Within SevenNet-0 (machine-learned potential), YBiOS2 [Ima2] is found to have an atomic volume of 20.9 Å3/atom.
Within r²SCAN, Ba2Au2SnAs [P-6m2] is found to have a lattice constant a of 4.641 Å, a c of 9.623 Å, a mass per unit volume of 7.976 g/cm^3 and an average nearest-neighbor distance ⟨d_NN⟩ of 2.954 Å.
Sc3In2AgSe8 [R3m] was studied in DD-RSH-CAM+SOC, where its calculated E_gap equals 0.82 eV.
BaFe2C2 [I4/mmm] (ε_biax = +3% in the (001) plane) was studied in HSE06, where its lowest optical phonon frequency at Γ (imaginary shown as negative) equals 83.69 cm^-1.
Within r²SCAN, AuCu3O2 [P2] is found to have a formation energy of -0.37 eV atom⁻¹.
HfTiSnO6 [P312] (P = 1.5 GPa) was studied in r²SCAN, where its lowest optical phonon frequency at Γ (imaginary shown as negative) equals 62.12 cm^-1, its mean clamped-ion dielectric constant equals 5.045, its orientationally averaged refractive index in the long-wavelength limit equals 2.246 and its Δn (n_e − n_o) equals -0.206.
Within r²SCAN, In4SnS3 [I4/mmm] is found to have an electronic density of states near the Fermi level (within about 0.2 eV) of 0.251 states/eV per atom.
In4SnO8 [C2/m] was studied in PBEsol, where its atomic volume equals 14.3 Å3/atom.
NaH2N [P-421m] (ε_biax = -1% in the (001) plane) was studied in rVV10, where its atomic volume equals 9.7 Å3/atom. Experiment gives unstrained NaH2N (Fddd) a volume of 11.79 Å³/atom (diffraction).
Within r²SCAN, Fr2CsBiH2F4 [I4/mmm] is found to have a mass per unit volume of 5.560 g/cm^3, an average nearest-neighbor distance ⟨d_NN⟩ of 2.561 Å, a lattice constant a of 7.179 Å, a c of 10.04 Å and a mean bond length between the Cs site and its 6 nearest neighbours of 2.814 Å.
Nb3CuAu2Zn6 [Cmmm] (-3.6% uniaxial deformation along [010]) was studied in vdW-DF-cx, where its electronic density of states near the Fermi level (within about 0.4 eV) equals 0.424 states/eV per atom and its σ (uniaxial, tension positive) equals -3.306 GPa.
Within SevenNet-0 (machine-learned potential), AcAg2BSe2S2 [C2] is found to have a polycrystalline shear modulus in the Voigt-Reuss-Hill approximation of 18.60 GPa, an E_VRH of 50.02 GPa, a maximum zone-centre vibrational frequency of the computational cell of 570.4 cm^-1, a formation energy referenced to the I222 phases of AcAg2BS4 and AcAg2BSe4 of 2.481 meV atom⁻¹, a ν_VRH of 0.345 and a polycrystalline longitudinal elastic wave velocity v_l of 3.496 km/s.
Hf2ZrN2 [R-3m] was studied in OFR2, where its atomic volume equals 13.9 Å3/atom.
Within LAK, MgGaAlSe3Te [P1] is found to have an atomic volume of 28.3 Å3/atom.
Within r²SCAN, BaMgTe2 [R-3m] is found to have a lowest optical phonon frequency at Γ (imaginary shown as negative) of 80.00 cm^-1, a lattice thermal conductivity (κ_xx + κ_yy + κ_zz)/3 at 300 K of 1.262 W/m·K, a κ_ph(300 K) perpendicular to the c axis of 0.984 W/m·K, a κ_L along the c axis at 300 K of 1.817 W/m·K and a mean κ_lat of the monoisotopic crystal at T = 300 K of 1.269 W/m·K.
Cs3RbPd2TeSe3 [P1] was studied in PBEsol, where its calculated E_gap equals 0.81 eV.